DFT results

PdPtSi2 (Pmc2_1) (+3% (001) biaxial strain, out-of-plane dimension fixed) was studied in AM05, where its calculated band gap equals 0.00 eV. Within PW91, Al3Cu3Ir2 (P-6m2) (at p = 8 GPa) is found to have a calculated band gap of 0.00 eV. Cd2AsI (P-6m2) (at 0.5 GPa) was studied in revPBE, where its calculated band gap equals 0.00 eV. Within GGA-PBE, Fe (Im-3m) (+1.6% (001) biaxial strain, out-of-plane dimension fixed) is found to have a calculated band gap of 0.00 eV. In experiments on unstrained Fe (Im-3m), the band gap is 0 eV (a metal, no gap). GeSi2O6 (C222) was studied in HSE06@PBE, where its calculated band gap equals 6.40 eV. Within PBEsol+D3(BJ), Ga2Tl2SSe3 (P3m1) (remark: doubtful: the gap is so narrow that the bands may be crossed or inverted) is found to have a calculated band gap of 0.08 eV. CoMnNbSc (P4mm) was studied in GGA-PBEsol, where its calculated band gap equals 0.00 eV. GaAlO3 (R3) (+1.5% biaxial strain in the (0001) plane) was studied in GGA-PBE, where its calculated band gap equals 3.32 eV. Experimentally, GaAlO3 (alloy, R-3c) has a band gap of 6.45 eV (film, XPS energy-loss onset). Within HSE06@PBE, 6H-SiC (P63mc) (+3.6% shear strain between [11-20] and [0001]) is found to have a calculated band gap of 2.78 eV. As measured, unstrained SiC (6H, P63mc) has a band gap of 3.0 eV (298 K). Within PBE0, TiZrBa2S6 (P-3m1) (-2.4% equibiaxial strain in (11-20)) is found to have a calculated band gap of 0.87 eV. CsICl2 (R-3m) was studied in HSE06@PBE, where its calculated band gap equals 3.21 eV. Within r²SCAN, AlBN2 (R3m) is found to have a calculated band gap of 3.78 eV.